PET-OMat-S (machine-learned potential) run on ordered In₀.₆Al₀.₄As in R3m, rhombohedral finished: volume = 27 Å³ per atom
HSE06 hybrid DFT run on TlOsBr₆ in R3̄m, rhombohedral, [112̄0] axis strained uniaxially by -1.5% finished: calculated band gap = 1.4 eV
DFT-LDA run on In₅BAs₄Sb₂ in P3m1, trigonal finished: calculated band gap = 0.0 eV
r2SCAN+D3(BJ) run on Pd₂GeSe₆ in C2/m, monoclinic finished: density of states within about 0.2 eV of the Fermi level = 0.225 states/eV per atom
WC run on Ba₂NaO₆Cl in Fm3̄m, cubic finished: calculated smallest direct gap = 0.924 eV
SevenNet-0 (machine-learned potential) run on Al₇Ni₃Pt₂Co₂ in P4/mmm, tetragonal, +2% (001) biaxial strain finished: energy relative to the unstrained cell = 2.502 meV/atom, mean in-plane stress, positive in tension = 1.565 GPa
r2SCAN-L run on Ga₂Pt₂ScAg in P3̄m1, trigonal finished: energy of formation = -0.7 eV per atom
MACE-MPA-0 (machine-learned potential) run on Ca4Ni4Cd in C2/m finished: energy of formation = -0.2 eV per atom
r2SCAN meta-GGA run on MnCr₂TiO₈ in Cm, monoclinic finished: largest spin moment on one atom = 2.537 μB
MACE-MPA-0 (machine-learned potential) run on PuAl2 in Fd-3m (remark: not the ground state) finished: bulk modulus = 82 GPa
r2SCAN meta-GGA run on α-BeO, [11̄00] axis strained uniaxially by -2.4% finished: mean electron mass = 0.59 electron masses
r2SCAN meta-GGA run on V₅MgO₁₂ in C2, monoclinic finished: volume = 13 Å³ per atom
EV93 run on CdCa₃S₄ in Pmmm, orthorhombic (remark: doubtful) finished: mean electron mass = 0.33 electron masses
EAM (force field) run on CoTa₈ in I4/mmm, tetragonal finished: elastic constant C44 = 85.66 GPa, Poisson's ratio (Hill average) = 0.353, longitudinal speed of sound in a polycrystal = 3.950 km/s, transverse speed of sound in a polycrystal = 1.881 km/s, elastic Debye temperature = 243.6 K
r2SCAN meta-GGA run on MoV₂O₈ in C2, monoclinic finished: density = 3.822 g/cm³, mean distance to the nearest neighbour = 1.716 Å, lattice constant a = 7.115 Å, lattice constant b = 7.901 Å, lattice constant c = 10.23 Å, β of the conventional cell = 100.1 °
HSE06 hybrid DFT run on hemusite (MoSnCu₆S₈), external pressure of 2 GPa finished: mean electron mass = 2.02 electron masses
DFT-LDA run on NbO in P4/nmm, tetragonal finished: volume = 11 Å³ per atom [experimental value: NbO (Pm-3m): volume = 12.44 Å³/atom (diffraction)]
DFT (PBEsol) run on Mg2ZnHgSe4 in Cm, +1% uniaxial strain along [100] finished: energy relative to the unstrained cell = 0.468 meV/atom, uniaxial stress, positive in tension = 0.602 GPa
r2SCAN+D3(BJ)-ATM run on C2H2BClF3N in P-1, at 1 GPa (remark: doubtful) finished: hole mass (harmonic mean over directions) = 4.392 m_e
mBEEF run on NbTiCr₂N₄ in Cm, monoclinic (remark: doubtful: it includes the strain energy of another functional's geometry) finished: energy of formation = -1.1 eV per atom
r2SCAN+rVV10+SOC run on ordered Hg₀.₃₇₅Zn₀.₆₂₅S₀.₇₅Te₀.₂₅ in P3m1, trigonal finished: volume = 24 Å³ per atom
G0W0+BSE run on ScOCl in Pmmn, orthorhombic finished: binding energy of the lowest direct exciton = 1.090 eV, energy of the lowest bright exciton = 6.609 eV, refractive index at 589 nm with excitons = 1.855
r2SCAN meta-GGA run on IrTa₉ in C2/m, monoclinic finished: lattice constant a = 13.88 Å, lattice constant b = 4.650 Å, lattice constant c = 5.663 Å, density = 17.21 g/cm³, mean distance to the nearest neighbour = 2.807 Å, β of the conventional cell = 105.9 °
r2SCAN meta-GGA run on 4H-Ag in P63/mmc, -2% uniaxial strain along [0001] (remark: doubtful: the k-mesh, or the interpolation on it, may be too coarse) finished: lattice constant c = 9.381 Å, mean distance to the nearest neighbour = 2.885 Å, shortest distance from Ag to its first shell of neighbours = 2.885 Å, longest distance from Ag to its first shell of neighbours = 2.911 Å [experimental value: unstrained Ag (4H, P63/mmc): c = 10.11 Å]
DFT (PBEsol) run on Fe₂Zr₂GeSb in I4̄2d, tetragonal, spins antiparallel between neighbouring (001) planes finished: net moment = 0.0 μB per atom
r2SCAN meta-GGA run on Ba2Pt2Pd2P3 in I-4m2 finished: density of states within about 0.2 eV of the Fermi level = 0.385 states/eV per atom
r2SCAN meta-GGA run on Zr₃GeO₈ in I4̄2m, tetragonal, [001]–[110] shear strain: +3.6% finished: energy relative to the unstrained cell = 1.384 meV/atom, shear stress = 1.148 GPa
LAK run on Co₃Cr in Pm3̄m, cubic (remark: doubtful: a missing or small moment may come from starting with too little spin, or none) finished: energy of formation = 0.7 eV per atom
OFR2 run on AlMo₃Nb₃Hf in R3, rhombohedral (remark: doubtful: the average over energy may be far from the value at the Fermi level itself, and can even change the other way) finished: density of states within about 0.2 eV of the Fermi level = 0.646 states/eV per atom
SCAN run on Nb3Pd2 in I4/mmm (remark: doubtful: it includes the strain energy of another functional's geometry) finished: energy of formation = -0.3 eV per atom
r2SCAN meta-GGA run on YCaSe₂ in R3̄m, rhombohedral finished: density of states within about 0.4 eV of the Fermi level = 0.356 states/eV per atom, energy relative to the P4/mmm order = -2.133 meV/atom
DFT-LDA run on ScNi2Cd in Fm-3m finished: density of states within about 0.2 eV of the Fermi level = 0.703 states/eV per atom, mean Fermi velocity = 4.687 10⁵ m/s, shear modulus (Hill average) = 41.81 GPa, Young's modulus (Hill average) = 115.5 GPa, elastic constant C11 = 179.8 GPa, elastic constant C12 = 152.0 GPa